Simulation summary

When GaAlBP3 (Cm) is calculated with r²SCAN, the calculated band gap is 1.1 eV.
We ran PBEsol on UPb (P4/mmm) and found that its calculated band gap is 0.0 eV.
We ran HSE03 on Al₂TeO₆ (P3̄1m, #162) (+1.5% isotropic strain within the (112̄0) plane) and found that its calculated band gap is 3.3 eV.
We ran evGW@r2SCAN on CrAgLiO₄ (I4̄, #82) (uniaxial strain ε = +3.6% along [001]) and found that its calculated band gap is 5.6 eV.
When MnNb₂Te₄ (C2/m, #12) (up-up-down magnetic order) is calculated with PBEsol, the calculated band gap is 0.0 eV.
In experiments on CuCNS (β, R3m), the optical gap is 3.6 eV (p-type, absorption edge at 345 nm, diffuse reflectance). We ran r²SCAN on β-CuCNS (R3m) (+1.6% uniaxial strain along [11-20]) and found that its calculated band gap is 2.4 eV.
Measurements on MnO2 (P42/mnm) find a band gap of 0.26 eV (powder). We ran PBEsol+SOC on gamma-MnO₂ (C2/m, #12) (remark: not the ground state) and found that its calculated band gap is 0.2 eV.
When Mo₂ZrSiC₄ (P3m1, #156) (+1% isotropic strain within the (112̄0) plane) is calculated with HSE06, the calculated band gap is 0.0 eV.
When GaRu₂V (P4₂/mmc, #131) is calculated with r²SCAN, the calculated band gap is 0.0 eV.
As measured, GaPO4 (P3121) at ambient pressure has a band gap of 7.1 eV. When GaPO₄ (I4₁/a, #88) (at a pressure of 6 GPa) is calculated with HSE06, the calculated band gap is 5.9 eV.
We ran HSE06 on Sn₂MoS₄Se₂ (P3̄m1, #164) and found that its calculated band gap is 0.0 eV.
When TiNbNi2Zn2 (P-3m1) (-0.75% biaxial strain in the (0001) plane) is calculated with r²SCAN, the calculated band gap is 0.0 eV.
When Pd3Te8 (R-3) (+2.4% uniaxial strain along [0001], other dimensions held) is calculated with rSCAN, the calculated band gap is 0.0 eV.
When In₅IrHf (P4/mmm, #123) is calculated with HISS, the calculated band gap is 0.0 eV.
When Mn₂MgO₈ (P3̄m1, #164) is calculated with DD-RSH-CAM, the calculated band gap is 4.5 eV.
When Al₄GaPSb₄ (R3m, #160) is calculated with r²SCAN, the calculated band gap is 0.5 eV.
When Sc₃O (P6₃22, #182) (+0.5% isotropic strain within the (0001) plane) is calculated with v2-sregTM, the calculated band gap is 0.0 eV.
In experiments on unstrained Al2Te3 (phase not stated), the band gap is 2.5 eV. When Al₂Te₃ (I4₁md, #109) (uniaxial [110] strain of +3.6%, laterally clamped) is calculated with revPBE0, the calculated band gap is 3.2 eV.
We ran r2SCAN0 on SnCd₂SiAs₄ (Aem2, #39) and found that its calculated band gap is 1.2 eV.
When SrGe₃Te₄ (Pm, #6) is calculated with HSE06, the calculated band gap is 0.9 eV.
When CuSnPbSe₃ (P2₁/m, #11) (in the BaSnCuSe₃ lattice) is calculated with HSE06, the calculated band gap is 0.0 eV.
We ran r²SCAN on Mo₆W (I4/mmm, #139) and found that its calculated band gap is 0.0 eV.
When Sn₃Nb₂Ge (Fdd2, #43) (uniaxial strain ε = +1.2% along [001]) is calculated with r²SCAN, the calculated band gap is 0.0 eV.
When MoPb₃O₆ (C2/m, #12) (-3% isotropic strain within the (001) plane) is calculated with HSE12s, the calculated band gap is 2.2 eV.